DFT results

Q: What does r2SCAN, for the best-conducting or the mean polarisation give for TaNiGe [Pnma] (remark: above a zero of ε1 at 1.23 eV that is too damped to count)?
A: The first plasmon energy Ep (best-conducting or mean polarisation) is 20.81 eV.

Task: estimate the r²SCAN result for GdScS3 [Pnma].
Answer: cell volume per atom 22 Å3/atom
Experiment gives it a volume of 21.24 Å³/atom (diffraction).

Task: estimate the r2SCAN+U result for Ni4Nb2O9 [P-3c1].
Answer: phonon mean free path at 50% cumulative lattice thermal conductivity at 300 K (BTE, r2SCAN+U) 55.5 nm and 4-phonon to total scattering rate ratio τ_4ph⁻¹/τ_tot⁻¹ for heat-carrying modes (phonon BTE, r2SCAN+U, 300 K) 5.8 %

Task: estimate the HSE result for Cd3BeS4 [Pmn2_1].
Answer: formation enthalpy -0.9 eV atom⁻¹